Calculations on BaPdRuGe2 [I-4m2] with DFT (PBEsol) (remark: doubtful) yield a c of 11.88 Å.
Calculations on Y₂Ni₄AlGe₃ [P4̄m2] (+1.5% uniaxial strain along [100]) with DFT (r2SCAN) yield a c of 9.772 Å, a calculated density of 6.891 g cm⁻³, a mean NN distance of 2.495 Å, a shortest Y–neighbor distance in the first coordination shell of 3.068 Å, a d_max from Y to its first coordination shell of 3.206 Å and a mean transverse strain ε_trans of -0.436 %.
Calculations on HfTiZr2Ta4Ge4 [P4mm] (-1% uniaxial strain along [100]) with DFT (r2SCAN) yield a c of 14.69 Å, a calculated density of 10.85 g cm⁻³, a mean NN distance of 2.742 Å, a shortest Hf–neighbor distance in the first coordination shell of 2.789 Å, a d_max from Hf to its first coordination shell of 2.799 Å and a mean transverse strain ε_trans of 0.429 %.
With DFT (r2SCAN), we obtain for alpha-WB (+3% uniaxial strain along [100]) a c of 16.76 Å, a calculated density of 15.39 g cm⁻³, a mean NN distance of 2.117 Å, a shortest W–neighbor distance in the first coordination shell of 2.328 Å, a d_max from W to its first coordination shell of 2.461 Å and a mean transverse strain ε_trans of -0.837 %. Measurements on unstrained WB (tetragonal, I41/amd) find a density of 16 g/cm³ (X-ray density). Measurements on unstrained WB (α, MoB type, I41/amd) find a = 3.115, c = 16.93 Å.
Calculations on Pb2NiO3F [P4/nmm] with DFT (r2SCAN) (remark: doubtful: two programs disagree under PBEsol) yield a c of 13.21 Å.
With DFT (PBEsol), we obtain for Sr₂Rh₄NiP₃ [P4̄m2] (+1% biaxial strain in the (100) plane) a c of 9.732 Å, a calculated density of 7.436 g cm⁻³, a mean NN distance of 2.518 Å, a shortest Rh–neighbor distance in the first coordination shell of 2.337 Å, a d_max from Rh to its first coordination shell of 2.461 Å and an out-of-plane strain normal to (100) of -1.148 %.
Calculations on Cu2Al3 [P-3m1] (-1.6% biaxial strain in the (10-10) plane) with DFT (r2SCAN) yield a c of 4.910 Å, a calculated density of 4.854 g cm⁻³, a mean NN distance of 2.425 Å, a shortest Cu–neighbor distance in the first coordination shell of 2.410 Å, a d_max from Cu to its first coordination shell of 2.916 Å and an out-of-plane strain normal to (101̄0) of 1.270 %. As measured, unstrained Cu2Al3 (P-3m1) has a = 4.106, c = 5.094 Å (powder).
With DFT (PBEsol), we obtain for CuGaTi2O6 [R3] (-2.4% biaxial strain in the (10-10) plane) a c of 13.34 Å, a calculated density of 5.500 g cm⁻³, a mean NN distance of 1.892 Å, a shortest Ti–neighbor distance in the first coordination shell of 1.865 Å, a d_max from Ti to its first coordination shell of 2.115 Å and an out-of-plane strain normal to (101̄0) of 2.376 %.